## Mg2NbN3(131) (space group C2/c, monoclinic)
DFT (r2SCAN) results
surface energy per unit area: 1.09 J/m²

## PdV2O6 (space group P-1, triclinic)
r2SCAN+U results
maximum on-site magnetic moment: 1.12 μB
magnetization: 0.00 T
energetic preference for ferromagnetism over the lowest-lying alternative ordering: -13 meV per magnetic atom

## V72AlGe23N24 (space group Fmm2, orthorhombic)
DFT (r2SCAN) results
volume: 11.8 Å^3/atom

## DyNbO4 (space group I41/a), neutral O vacancy, O-rich
DFT (r2SCAN) results
E_form: 6.28 eV

## LiFe2P2 (space group I4/mmm, tetragonal)
DFT (r2SCAN) results
volume: 12.6 Å^3/atom

## Gd4Si2O7Se3 (space group I41/amd, tetragonal)
DFT (r2SCAN) results
remark: the magnetic order is undecided
magnetic moment: 0.00 μB per atom

## Ca2Ag2Hg (space group P4/mbm, tetragonal)
r2SCAN+rVV10 results
volume: 24.4 Å^3/atom

## Y2CdGe2 (space group Cmmm, orthorhombic)
DFT (r2SCAN) results
heat of formation: -0.70 eV atom⁻¹

## Tb2PbTe (space group R-3m, rhombohedral)
DFT (r2SCAN) results
density ρ: 8.83 g/cm³
energy relative to competing phases: 16 meV atom⁻¹
DOS at E_F: 0.16 per eV per atom

## Ba5Ag2Au2 (space group Cmce), (110) surface
DFT (r2SCAN) results
surface energy per unit area: 0.43 J/m²

## Rb2Hg3Br8 (space group C2/m, monoclinic)
r2SCAN+rVV10 results
heat of formation: -0.97 eV atom⁻¹

## Ba24Nb15O60(SeO4) (space group R3m, rhombohedral)
DFT (r2SCAN) results
density ρ: 5.32 g/cm³
energy relative to competing phases: 37 meV atom⁻¹
E_coh: 6.25 eV atom⁻¹

## La3Ni3Al (space group Cmcm, orthorhombic)
r2SCAN+rVV10 results
volume: 21.1 Å^3/atom

## NaBa3BiO6 (space group R-3c, rhombohedral)
hybrid DFT (HSE06) results
computed minimum direct band gap: 3.69 eV
computed band gap in the presence of spin-orbit coupling: 3.54 eV

## ErMn2Si2 (space group I4/mmm, tetragonal)
DFT (r2SCAN) results
remark: 4f moments left out
magnetic moment: 0.00 μB per atom

## Ca2AgInTe4(110) (space group I-42m, tetragonal)
r2SCAN+rVV10 results
surface energy per unit area: 0.40 J/m²

## AuSb7Te16F48 (space group P1, triclinic)
r2SCAN+rVV10 results
K_0: 26 GPa

## Fe4GeC12O12S4 (space group P-1, triclinic)
r2SCAN+rVV10 results
K_0: 10 GPa

## ordered InAs0.25P0.75 (space group P-43m, cubic), oxygen interstitial defect
r2SCAN+rVV10, against HSE06's band edges results
depth ΔE of the deepest defect level from the closer of E_c and E_v: 0.01 eV

## HfGeTe4 (space group Cmc21, orthorhombic)
QSGW results
computed band gap: 0.83 eV
experiment: band gap = 0.6 eV (UV-vis-NIR absorption)

## ZrCuSi(013) (space group Pnma, orthorhombic)
DFT (r2SCAN) results
work function: 4.05 eV

## Li24CaMn3Cl32 (space group I4/mmm, tetragonal)
r2SCAN+U results
volume: 18.4 Å^3/atom

## LiCaZn2Ge2 (space group P-3m1)
DFT (r2SCAN) results
shear modulus of elasticity: 35 GPa
Young's modulus: 88 GPa

## LaIrGeO (space group P4/nmm, tetragonal)
DFT (r2SCAN) results
heat of formation: -2.00 eV atom⁻¹